First-principles data

| Crystal | Symmetry | System | experimental value | Method | Result |
|---|---|---|---|---|---|
| L12 TiPt3 | Pm-3m, No. 221 | biaxial ε_∥ = +1%, (110) plane | unstrained TiPt3 (Pm-3m): volume 14.80 Å³/atom (diffraction) | PET-OMat-S (machine-learned potential) | cell volume per atom 15.5 Å^3/atom |
| YSb | P6_3/mmc, No. 194 | - | YSb (Fm-3m): bulk modulus 58 GPa (synchrotron powder X-ray diffraction under pressure) | DFT-r2SCAN | incompressibility 63 GPa |